First-principles data

cubic Cu1 Ga1 Ir1 Pd1 (F-43m), biaxial ε∥ = -2%, (001) plane; PET-MAD-S 1.6 (machine-learned potential); atomic volume 13 Å3/atom
orthorhombic Hf2 N3 Nb2 (Imm2); MACE-MPA-0 (machine-learned potential); atomic volume 13 Å3/atom
hexagonal Al3 Cu1 Li1 Ni1 Y3 (P-6); DFT-PBEsol; atomic volume 19 Å3/atom
TlSe-type InGaSe2 (I4/mcm); DFT-PBEsol; atomic volume 25 Å3/atom
tetragonal N3 Ta1 Ti2 (I4/mmm); PET-OMAD-S (machine-learned potential); atomic volume 10 Å3/atom
rhombohedral Mg1 N2 Ti1 (R-3m); PET-OMAD-S (machine-learned potential); atomic volume 10 Å3/atom
MnGaSi (I4/mmm), +1% biaxial strain in the (001) plane; DFT-HSE06; atomic volume 13 Å3/atom
trigonal ordered In0.25Ga0.75P0.5As0.5 (P3m1), at 1 gigapascals; optB88-vdW; atomic volume 24 Å3/atom
Sc2RuIn (P4/mmm); DFT-r2SCAN; atomic volume 19 Å3/atom [experiment: volume = 19.23 Å³/atom (293 K, diffraction)]
trigonal Cu1 Ni1 Sb2 (P-3m1), biaxial ε∥ = +1%, (11-20) plane; HSEsol; atomic volume 18 Å3/atom [experiment: unstrained Cu1 Ni1 Sb2 (P-3m1): volume = 18.26 Å³/atom (diffraction)]
cubic Ni4 Pt1 Zr1 (F-43m), at 5 gigapascals; DFT-r2SCAN; atomic volume 12 Å3/atom
monoclinic As1 Te2 (C2/m); HISS; atomic volume 29 Å3/atom